Simulation summary

In experiments on HfO2 (P21/c), the volume is 11.53 Å³/atom (diffraction).
Q: What does DFT (r2SCAN) give for HfO2 (hafnia) (Pbcn) (remark: doubtful: two programs disagree under PBEsol)?
A: The mean atomic volume is 12.3 Å3/atom.

Q: What does PET-OMat-S (machine-learned potential) give for Ti3Ni3GeSi2 (P-62m)?
A: The bulk elastic modulus is 160 GPa.